First-principles data

Compound, Symmetry, Case, Functional, Remark, Result, experiment
PdPtS4, Pca21, -, DFT (r2SCAN), -, density of states within about 0.4 eV of the Fermi level 0.631 states/eV per atom, -
CuZrF6, P-3, -, hybrid DFT (HSE06), -, largest spin moment on one atom 0.863 μB, -
Fe2CoPd3Ni2, R3m, -, PET-OMat-S (machine-learned potential), -, formation energy 0.04 eV per atom, -
Sc2CrAu9, P4/mmm, -, AM05, -, net magnetic moment 0.39 μB per atom, -
Hf2GaC, R3m, at 6 GPa, AM05, -, mean Fermi velocity 5.767 10⁵ m/s, -
Ru2CoAgAl6, Amm2, -, r²SCAN+rVV10, -, formation energy -0.44 eV per atom, -
Sr3Bi2, R-3c, -, hybrid DFT (HSE06), -, computed band gap 1.01 eV, -
Au2HgSiS2Se2, Fmm2, -, hybrid DFT (HSE06), -, volume 23.7 Å³ per atom, -
TiV3Te8, R-3m, magnetic configuration: parallel, rVV10, -, net magnetic moment 0.33 μB per atom, -
Fe4Co3, I4/mmm, -, EAM (force field), -, volume 11.4 Å³ per atom, -
LaGa2Si2, P-3m1, -, WC, -, bulk modulus 75 GPa, -
Pt5Ge2Si3, P2/m, at 4.5 GPa, DFT (PBEsol), -, density of states within about 0.2 eV of the Fermi level 0.371 states/eV per atom, -
RbTlZn2P2, P-3m1, -, DFT (PBEsol), -, formation energy -0.23 eV per atom, -
Sn7Si2C3, P3m1, -, OFR2, -, density of states within about 0.4 eV of the Fermi level 0.381 states/eV per atom, -
SrB2O3F2, P31m, -, hybrid DFT (HSE06), -, elastic constant C33 117.0 GPa; elastic constant C44 41.52 GPa; Poisson's ratio (Hill average) 0.201; longitudinal speed of sound in a polycrystal 6.506 km/s; transverse speed of sound in a polycrystal 3.978 km/s; elastic Debye temperature 606.4 K, -
Hf3TaS2Te5Se, Pm, under biaxial strain of +1.5% in the (010) plane, r²SCAN+D3(BJ), -, lattice constant a 9.263 Å; lattice constant b 3.745 Å; lattice constant c 9.691 Å; density 7.398 g/cm³; mean distance to the nearest neighbour 2.673 Å; shortest distance from Ta to its first shell of neighbours 2.592 Å, -
wadsleyite (Mg2SiO4), Imma, at 5 GPa, DFT (PBEsol), -, median energy of the optical transitions 12.31 eV, -
NaYbF3, Pm-3m, -, DFT (r2SCAN), -, onset of strong absorption (10 per μm) 7.198 eV; reflectance at 589 nm 2.601 %; refractive index at 589 nm 1.385; extinction coefficient at 589 nm 0.000; refractive index at 193 nm 1.519; extinction coefficient at 193 nm 0.051, -
Ag4CdHgSn2S4Se4, P1, at 3 GPa, r²SCAN+rVV10, -, computed smallest direct gap 0.281 eV, -
rock-salt BaO, Fm-3m, -, LAK, -, computed band gap 2.51 eV, "band gap 3.98 eV (NaCl structure, 2 K, direct, at X)"
MgLa2FeO6, C2/m, at 2 GPa, DFT (r2SCAN), -, volume 11.4 Å³ per atom, -
Ga3Al3N4P2, P3m1, under uniaxial strain of -3% in the [11-20] direction, DFT (r2SCAN), -, lattice constant a 3.349 Å; lattice constant c 16.82 Å; density 4.233 g/cm³; mean distance to the nearest neighbour 1.997 Å; shortest distance from Ga to its first shell of neighbours 1.973 Å; longest distance from Ga to its first shell of neighbours 2.208 Å, -
Fe7Pd, I4/mmm, -, DFT (PBEsol), -, elastic constant C13 146.4 GPa; elastic constant C33 253.4 GPa; elastic constant C44 113.0 GPa; largest spin moment on one atom 2.672 μB; Poisson's ratio (Hill average) 0.302; longitudinal speed of sound in a polycrystal 5.684 km/s, -
Sn4CGe3, P3m1, -, hybrid DFT (HSE06), -, volume 25.3 Å³ per atom, -
B11 TiAg, P4/nmm, -0.8% uniaxial strain along [110], DFT (r2SCAN), -, mean transverse strain 0.319 %, -
ZrSi2, Cmcm, at 10 GPa, DFT (r2SCAN), -, density of states within about 0.2 eV of the Fermi level 0.186 states/eV per atom, -
orthorhombic PbZrO3, -, under biaxial strain of +3% in the (001) plane, DFT (r2SCAN), -, "hole mass (harmonic mean over directions) 0.727 m_e; energy relative to the unstrained cell 16.45 meV/atom; mean in-plane stress, positive in tension 5.425 GPa", -
Ca2HgO3, P-3m1, -, SevenNet-0+D3(BJ) (machine-learned potential), doubtful: the cell is unstable against strain in DFT, elastic constant C11 163.7 GPa; elastic constant C12 101.9 GPa; elastic constant C13 80.79 GPa; elastic constant C33 173.5 GPa; elastic constant C44 -60.27 GPa, -
InB7P6As2, P3m1, "(0001) biaxial strain, ε_∥ = +1.6%, ε_⊥ = 0", DFT-LDA, -, density of states within about 0.4 eV of the Fermi level 0.122 states/eV per atom, -
BaB6, Pm-3m, -, PET-MAD-S 1.6 (machine-learned potential), -, volume 11.1 Å³ per atom, volume 11.11 Å³/atom (diffraction)
Al2GeS, I-42d, at 4 GPa, DFT (r2SCAN), -, volume 20.7 Å³ per atom, -
W2Cu5Pt7Pd2, I-42m, -, DFT (r2SCAN), -, density 16.51 g/cm³; mean distance to the nearest neighbour 2.686 Å; lattice constant a 5.433 Å; lattice constant c 15.43 Å; mean distance from the Pd site to its 12 nearest neighbours 2.717 Å, -